First-principles data

rock-salt VC [No. 225]
functional: DFT (PBEsol)
incompressibility: 330 GPa

SnSeTe, nanosheet, isotropic in-plane strain of +2.4%
functional: DFT (PBEsol)
remark: doubtful
WF: 5.2 eV

YLuO3 [No. 167]
functional: HSE06@PBE
theoretical minimum vertical band gap: 5.321 eV

MnNi2Sb [No. 131]
functional: DFT (LDA)
remark: not the ground state
magnetic moment: 1.0 μB/atom
measured: MnNi2Sb (Fm-3m): saturation moment per atom 0.8175 μB (low-temperature magnetization)

spinel CdIn2O4 [No. 227], -3% equibiaxial strain in (110)
functional: CHGNet 0.3.0 (machine-learned potential)
volume: 14 Å3/atom
measured: unstrained CdIn2O4 (Fd-3m): volume 13.75 Å³/atom (diffraction)

ZrMoMn2Ru4 [No. 166], +1.5% equibiaxial strain in (0001)
functional: PET-OMat-S (machine-learned potential)
volume: 15 Å3/atom

B2CTe [No. 156]
functional: DFT (LDA)
incompressibility: 81 GPa

ZrPb3S8, nanosheet
functional: PBE+rVV10L
E_vac − E_VBM: 6.6 eV

alpha-MoO3 [No. 62], uniaxially strained by +1% along [100]
functional: HSE06@PBE
theoretical minimum vertical band gap: 4.244 eV
measured: MoO3 (orthorhombic alpha-MoO3, Pnma): smallest direct gap 3.2 eV (nanostructure, diffuse reflectance spectroscopy)

KInBr2 [No. 164]
functional: PET-MAD-S 1.6 (machine-learned potential)
formation energy: -1.4 eV/atom

PbGeCO [No. 156]
functional: rev-vdW-DF2
volume: 16 Å3/atom

Hf3GeO8 [No. 115]
functional: SCAN
remark: doubtful: it includes the strain energy of another functional's geometry
formation energy: -3.2 eV/atom

W2MoSi6 [No. 12], +0.5% equibiaxial strain in (010)
functional: DFT (PBEsol)
volume: 13 Å3/atom

PtNi3GeSi3 [No. 6], +2.4% [010] uniaxial strain, lateral dimensions fixed
functional: MACE-MPA-0 (machine-learned potential)
energy difference ΔE with respect to the unstrained lattice: 3.953 meV/atom
longitudinal stress in uniaxial tension (+) or compression (−): 3.872 GPa

vacancy-ordered double perovskite Rb2SnBr6
functional: DFT (PBEsol)
formation energy: -1.4 eV/atom

W4Se7Te [Pm], +1.6% biaxial strain in the (001) plane
functional: GFN1-xTB (tight binding)
energy difference ΔE with respect to the unstrained lattice: 5.573 meV/atom
mean biaxial stress (tension positive): 2.866 GPa